Simulation summary

| Formula | Space group | Case | Theory | Remark | Result | observed |
|---|---|---|---|---|---|---|
| tetragonal CoMnLi2As2 | P-4m2 | - | PET-OMat-S (machine-learned potential) | - | isotropic shear modulus μ (Hill approximation) 34.39 GPa; Hill Young's modulus EH 86.92 GPa; C11 122.3 GPa; C12 44.81 GPa; C13 32.04 GPa; C33 95.87 GPa | - |
| cubic cadmium(II) oxide | Fm-3m | - | DFT-r2SCAN | - | atomic volume 13.2 Å3/atom | volume 12.95 Å³/atom (diffraction) |
| trigonal Pt3S2Se4 | P3m1 | neutral V_S (site 1 of 2), calculated in a cell of 36 atoms | SCAN | - | density of states within about 0.4 eV of the Fermi energy 0.189 states/eV per atom | - |
| Al2CuS4 | - | Zn_Al (4-fold site) in a sheet, 1/8 substitution | AM05 | doubtful: it includes the strain energy of another functional's geometry | substitution energy -0.21 eV | - |
| orthorhombic HgCd2STe2 | Imm2 | - | DFT-r2SCAN | - | calculated Eg^dir 0.470 eV | - |
| A15 SnZr3 | - | W_Zr, 1/24 substitution | DFT-PBEsol | - | cell parameter a 5.547 Å; mean dopant-site bond length (CN = 14) 3.174 Å; relative change in mean atomic volume -1.109 % | - |
| (10-10)-oriented Ni3W2Si Laves phase surface | - | 4.1-Å-thick slab | DFT-r2SCAN | - | WF 4.53 eV | - |
| (11-20)-oriented WC-type niobium mononitride surface | P-6m2 | 8.8-Å-thick slab | DFT-PBEsol | - | density of states within about 0.2 eV of the Fermi energy 0.561 states/eV per atom | - |
| (110)-oriented Nowotny–Juza lithium zinc phosphide surface | - | 14.2-Å-thick slab | WC | - | ionisation energy 4.00 eV | - |
| monoclinic SnGeSi4N8 | Pm | S_N (site 3 of 8), 1/16 substitution | DFT-PBE | doubtful | substitution energy 3.47 eV | - |
| orthorhombic diarsenic trioxide | Fdd2 | two-dimensional (2D) nanosheet, N = 2 layers | HSE06@PBE | - | calculated bandgap energy 5.01 eV | bulk As2O3 (monoclinic, P21/c): band gap 4.0 eV |
| δ-tungsten mononitride | - | P_N, 1/18 substitution | DFT-PBEsol | - | substitution energy 1.24 eV | - |
| monoclinic GeSi2N4 | Pm | neutral V_Ge (site 2 of 2), calculated in a cell of 28 atoms | DFT-PBE | - | total magnetization of the cell 3.962 μB | - |
| low cristobalite (silicon dioxide) | - | neutral V_Si, calculated in a cell of 24 atoms | HSE06@PBE | - | calculated largest Eg near the Fermi energy 3.734 eV; calculated HOMO-LUMO gap 2.124 eV; total magnetization of the cell 4 μB; largest on-site spin moment 0.566 μB | undoped SiO2 (phase not stated): band gap 9.0 eV (300 K) |
| In2GaAs2Sb | P3m1 | - | RPBE | - | density of states within about 0.4 eV of the Fermi energy 0.078 states/eV per atom | - |
| (11-20)-oriented rhombohedral nickel monoaluminide surface | R-3m | 4.1-Å-thick slab | DFT-PBE | - | surface energy per unit area 1.77 J/m^2 | - |
| (001)-oriented monoclinic GeSiO4 surface | P21/c | 9.4-Å-thick slab | MACE-MPA-0+D3(BJ) (machine-learned potential) | - | surface energy per unit area 2.01 J/m^2 | - |
| cubic PbSn3S4 | Pm-3m | - | DFT (LDA) | - | highest Gamma-point phonon wavenumber of the calculated cell 148.0 cm⁻¹ | - |
| orthorhombic GaAgOS | Pmm2 | - | r²SCAN+D3(BJ) | doubtful: it includes the strain energy of another functional's geometry | ΔEf -0.89 eV atom⁻¹ | - |
| Sn2CdAu | - | thin (10-10)-oriented layer, around 12 Å in thickness, indices relative to the ordered structure's axes, outermost Sn exchanged for Si | DFT-PBEsol | - | WF 4.48 eV | - |
| (11-20)-oriented rhombohedral InB3P2Sb2 surface | R3m | 5.6-Å-thick slab | PET-OMat-S (machine-learned potential) | - | surface energy per unit area 0.69 J/m^2 | - |
| trigonal AlInP2 | P3m1 | - | DFT-PBE | - | calculated bandgap energy 1.50 eV | In0.5Al0.5P (zincblende random alloy, F-43m): smallest direct gap 2.6 eV (film, low-temperature optical absorption) |
| β-Sn | I41/amd | (100) surface, 11.9 Å film | DFT-PBE | doubtful | average nearest-neighbor distance ⟨dNN⟩ 3.002 Å; extent of the slab's atomic coordinates along the surface normal 8.677 Å; shortest interatomic distance 2.997 Å | - |
| (010)-oriented FeB-type zirconium monosilicide surface | - | 7.6-Å-thick slab | DFT-PBEsol | - | density of states within about 0.2 eV of the Fermi energy 0.472 states/eV per atom | - |
| Mg3ZnO4 | R-3m | (11-20) surface, 6.0 Å film | HSEsol | - | calculated bandgap energy 2.96 eV | - |
| tetragonal Si3Ge5 | P-42m | neutral V_Si (site 1 of 2), (001)-oriented, in-plane biaxial strain of -1%, supercell size 32 atoms | DFT-PBE | - | mean outward relaxation of the nearest neighbours around the defect -0.280 Å; largest displacement of a host atom 0.364 Å | - |
| (010)-oriented monoclinic Al2Ga2InAs5 surface | Cm | 6.2-Å-thick slab | DFT (LDA) | - | surface energy per unit area 0.86 J/m^2 | - |
| TiNbO4 | Cmmm | (010) surface, 10.1 Å film | DFT-PBEsol | - | average nearest-neighbor distance ⟨dNN⟩ 1.928 Å; extent of the slab's atomic coordinates along the surface normal 9.333 Å; shortest interatomic distance 1.817 Å | - |
| Sn2GeSeTe2 | P3m1 | - | SCAN | - | conduction-band effective mass 0.33 m_0 | - |
| orthorhombic TaVCaSrO6 | Pmmm | - | PET-OMat-S (machine-learned potential) | - | highest Gamma-point phonon wavenumber of the calculated cell 815.8 cm⁻¹ | - |
| tetragonal Zr2HfN3 | I4/mmm | - | DFT-r2SCAN | - | density of states within about 0.4 eV of the Fermi energy 0.312 states/eV per atom | - |
| WMoSe2Te2 | P3m1 | Sb substituting for W, 1 in 4 | SevenNet-l3i5 (machine-learned potential) | doubtful: it includes the strain energy of another functional's geometry | substitution energy 2.31 eV | - |